DFT results

crystal & symmetry & functional & volume [Å³ per atom] & observed \\
\hline
Ag3 Sc3 Te8 Zr1 & R-3m & r2SCAN+rVV10 & 27.9 & - \\
FeGe3 & P-1 & r2SCAN & 15.8 & - \\
Mg13 Sc3 & Amm2 & r2SCAN & 22.9 & - \\
Rb3Cd2Cl4F3 & Imm2 & r2SCAN+rVV10 & 24.4 & - \\
Ba6 Ga2 Zn1 & Immm & r2SCAN & 44.0 & - \\
Ga8 In1 Ru3 Y3 & Pm-3m & r2SCAN & 17.6 & - \\
Cu2 F7 Na1 Tl2 & I4/mmm & r2SCAN & 14.8 & - \\
Hf4 Sc3 Zr1 & Pmm2 & r2SCAN & 22.8 & - \\
Sr2CoZnN & P4/mmm & r2SCAN & 21.2 & - \\
Ag1 Au2 Ga1 & P4/mmm & r2SCAN & 17.1 & - \\
O8 P2 Sr1 V1 Zn1 & P-1 & r2SCAN+U & 12.1 & - \\
Ce1 Cs2 Np3 O12 & R-3m & r2SCAN+U & 19.2 & - \\
N2 Na1 Ni1 O6 & R-3 & r2SCAN+U & 10.5 & - \\
RbAg2As3Se6 & P21/c & r2SCAN+rVV10 & 27.0 & volume = 26.97 Å³/atom (diffraction) \\
LaIrPtSn2 & P4/nmm & r2SCAN & 22.4 & - \\
Al3 Pd1 Rh2 & P4/mmm & r2SCAN & 13.6 & - \\
Na₃VS₄ (sodium tetrathiovanadate) & P-42₁c & r2SCAN & 22.5 & volume = 22.65 Å³/atom (293 K, diffraction) \\
B4 Re1 U1 & Cmmm & r2SCAN & 10.3 & - \\
Ce1 Ge2 K2 O6 & C2/m & r2SCAN+U & 16.5 & - \\
BaVN3 & Cmcm & r2SCAN & 15.6 & - \\
Au2 Ir1 Y8 & C2/m & r2SCAN & 26.7 & - \\
Ba1 La3 Mn4 O12 & Pmm2 & r2SCAN+U & 12.0 & - \\
Au2 La3 Rh1 & C2/m & r2SCAN & 28.4 & - \\
Co1 Ga1 Mn1 Pd1 & F-43m & r2SCAN & 13.3 & - \\